Calculated properties

## La₃AgSiS₇ [P6₃], neutral La self-interstitial (Laᵢ), 24-atom cell
r2SCAN results
calculated maximum gap around the Fermi energy: 1.022 eV
calculated occupied-unoccupied gap: 0.000 eV

## NbS₂I₂, two-dimensional crystal
PBEsol results
calculated maximum gap around the Fermi energy: 1.410 eV
calculated occupied-unoccupied gap: 1.410 eV

## ordered Cd₀.₅Zn₀.₅S [P3m1], As substituting for S (As_S) (site 1 of 6), 5.56% As
PBE+U results
remark: doubtful: the moment doesn't fit the electron count, so bands are partly filled on this k-mesh
calculated maximum gap around the Fermi energy: 1.195 eV
calculated occupied-unoccupied gap: 0.000 eV

## In2O3 [Pbca], Zn substituting for In (site 1 of 2), 1 in 16
HSEsol results
calculated maximum gap around the Fermi energy: 1.406 eV
calculated occupied-unoccupied gap: 0.311 eV
total spin magnetic moment of the cell: 1 μ_B
maximum atom-resolved spin moment: 0.251 μ_B
measured: undoped In2O3 (cubic bixbyite, Ia-3): optical gap = 3.75 eV

## GeSi₂N₄ [Pm], neutral Ge vacancy (V_Ge) (site 1 of 2), 42-atom cell
RPBE+D3 results
remark: doubtful: the moment doesn't fit the electron count, so bands are partly filled on this k-mesh
calculated maximum gap around the Fermi energy: 3.110 eV
calculated occupied-unoccupied gap: 0.000 eV

## MoSSe [P3̄m1], Cl substituting for S (Cl_S), 1 in 8
HSE06 results
calculated maximum gap around the Fermi energy: 0.485 eV
calculated occupied-unoccupied gap: 0.000 eV
total spin magnetic moment of the cell: 1 μ_B
maximum atom-resolved spin moment: 0.345 μ_B
measured: MoSSe (P3m1): optical gap = 1.78 eV (film, 1 layer, 0 K, photoluminescence of the neutral exciton)

## Mo₃SSe₃Te₂, neutral Mo vacancy (V_Mo) (next to 2 S, 2 Se and 2 Te) in a sheet, 27-atom cell
HSE06@PBE results
calculated maximum gap around the Fermi energy: 0.740 eV

## ordered Ga₀.₂Al₀.₈P [Imm2]
PBEsol results
calculated maximum gap around the Fermi energy: 1.448 eV
calculated occupied-unoccupied gap: 1.448 eV

## ordered W₀.₅Mo₀.₅O₃ [P4mm]
PBE0 results
calculated maximum gap around the Fermi energy: 1.850 eV
calculated occupied-unoccupied gap: 1.850 eV

## MgSn₂GeO₄ [Pm], neutral Ge on the Sn site (Ge_Sn) (site 2 of 2), 32-atom cell
HSE06 results
calculated maximum gap around the Fermi energy: 1.914 eV
calculated occupied-unoccupied gap: 1.914 eV

## ZrGe₃Si₂N₈ [Imm2]
PBE results
calculated maximum gap around the Fermi energy: 1.885 eV
calculated occupied-unoccupied gap: 1.885 eV

## Ti₃Se₂O₄ [C2], neutral O self-interstitial (Oᵢ), 27-atom cell
HSEsol results
calculated maximum gap around the Fermi energy: 2.000 eV
calculated occupied-unoccupied gap: 2.000 eV